Measurements on MgAu (Pm-3m) find a volume of 17.31 Å³/atom (diffraction). We ran r2SCAN on B2 MgAu (space group Pm3̄m) and found that its V/N is 18 Å^3/atom.

When Li2 Mn1 N2 (space group I4̄) is calculated with HSE06, the calculated band gap is 1.0 eV.

We ran HSE06 on Cl2 Hf1 La2 O4 (space group I4/mmm) and found that its V/N is 18 Å^3/atom.

We ran r2SCAN on Fe1 Na2 O8 S2 (space group P1̄) and found that its max. atomic moment is 3.44 μ_B, its magnetization is 0.00 T and its energy advantage of parallel spin alignment over the best alternative arrangement is -5 meV per magnetic atom.

When F8 Fe2 Mn3 O2 (space group Pnnm) is calculated with r2SCAN+U, the max. AM spin splitting is 0.00 eV, the mean altermagnetic band splitting is 0.000 eV and the altermagnetic (AM) stabilisation energy ΔE = min(E_non-AM) − min(E_AM) is 4.2 meV per magnetic atom.

We ran PET-OMat, harmonic (on a structure that the potential relaxed and DFT didn't) on Li1 N2 Ta1 (space group P3̄m1) and found that its MLIP-predicted lowest ω_opt(Γ) (< 0 if imaginary) is -221 1/cm, its highest Γ-point phonon frequency without LO-TO splitting (machine-learning potential) is 837 1/cm, its minimum phonon frequency over cell-doubling q-points with a machine-learned interatomic potential (negative values denote imaginary frequencies) is -219 1/cm, its frequency of the most unstable phonon mode with a machine-learned interatomic potential (negative, or 0 if all modes are stable) is -221 1/cm and its phonon ω_max (MLIP) is 838 1/cm.

When Ir3 Sc3 Si4 (space group Im3̄m) is calculated with PBE, the total magnetic moment per atom is 0.0 Bohr magnetons per atom.

We ran PBE on B7 F3 O9 (space group R3) and found that its V/N is 23 Å^3/atom.

We ran r2SCAN+U on F3 Li1 V1 (space group R3c) and found that its V/N is 11 Å^3/atom.

We ran r2SCAN+U on Ni4 O8 Zn1 (space group C2/m) and found that its V/N is 10 Å^3/atom.

We ran PBE on Cs1 K2 (space group P6₃/mmc) and found that its E_form is 0.0 eV per atom.

When As1 Br1 Hg3 Se4 (space group P6₃mc) is calculated with HSE06+D3, the calculated direct gap E_g^dir is 2.23 eV, the mass density is 7.54 g/cm³ and the formation energy ΔE_cp relative to the most competing phases is -11 meV atom⁻¹.

We ran r2SCAN+rVV10 on As2 Ba1 Ca1 Mg1 (space group Cmc2₁) and found that its V/N is 28 Å^3/atom.

When As2 K3 Na3 (space group Pn3̄m) is calculated with r2SCAN, the E_form is -0.5 eV per atom.

We ran r2SCAN on Ag1 F4 Li1 (space group I4̄) and found that its V/N is 14 Å^3/atom.

When Ag₂ZnI₄ (silver tetraiodozincate) (space group I4̄) is calculated with HSE06, the calculated direct gap E_g^dir is 3.16 eV.

When Zr3Tl (space group Pm-3m) is calculated with r2SCAN, the E_form is -0.2 eV per atom.

Measurements on PbO2 (P42/mnm) find a volume of 13.88 Å³/atom (diffraction). When PbO2 (space group I4/mmm) is calculated with PBE, the V/N is 16 Å^3/atom.

When As2 Pd2 Sm1 (space group I4/mmm) is calculated with r2SCAN, the E_form is -0.9 eV per atom.

We ran r2SCAN on F8 Pd1 Sn1 (space group C2/c) and found that its mass density is 4.67 g/cm³, its formation energy ΔE_cp relative to the most competing phases is 19 meV atom⁻¹ and its cohesive energy per atom is 3.41 eV per atom.

We ran r2SCAN on Al1 Cu2 Li1 (space group Fm3̄m) and found that its total magnetic moment per atom is 0.0 Bohr magnetons per atom.

When KNi2S2 (space group I4/mmm) is calculated with PBE, the max. atomic moment is 0.61 μ_B, the magnetization is 0.00 T, the absolute spin polarisation at the Fermi level is 0.0 % and the energy advantage of parallel spin alignment over the best alternative arrangement is -8 meV per magnetic atom.

When Au3 H4 P3 (space group I2₁2₁2₁) is calculated with r2SCAN, the V/N is 18 Å^3/atom.

We ran r2SCAN+rVV10 on Pb2 S4 Sc1 Tl1 (space group Cmmm) and found that its V/N is 25 Å^3/atom.

When Ba3ThZr2O9 (space group P321) is calculated with r2SCAN, the total magnetic moment per atom is 0.0 Bohr magnetons per atom.

When Co1 Ni1 (space group R3̄m) is calculated with r2SCAN, the mass density is 9.22 g/cm³, the formation energy ΔE_cp relative to the most competing phases is 31 meV atom⁻¹, the cohesive energy per atom is 4.67 eV per atom and the electronic DOS g(E_F) is 1.00 per eV per atom.

We ran PBE on Na1 S2 Sc1 (space group R3̄m) and found that its V/N is 20 Å^3/atom.

We ran r2SCAN on LaFe3Ni2 (space group P6/mmm) and found that its E_form is 0.0 eV per atom.

We ran r2SCAN on Ba3TiTc2O9 (space group P-3m1) and found that its mass density is 6.82 g/cm³, its formation energy ΔE_cp relative to the most competing phases is -4 meV atom⁻¹ and its cohesive energy per atom is 6.01 eV per atom.

We ran r2SCAN on Nb9Se (space group Cmcm) and found that its mass density is 8.46 g/cm³, its formation energy ΔE_cp relative to the most competing phases is 46 meV atom⁻¹, its cohesive energy per atom is 6.18 eV per atom and its electronic DOS g(E_F) is 0.87 per eV per atom.

When NaCl (table salt) (space group R3m) is calculated with LDA, the total magnetic moment per atom is 0.0 Bohr magnetons per atom.

When F1 Mn1 O3 Ta1 (space group Cc) is calculated with HSE06, the calculated band gap is 3.7 eV.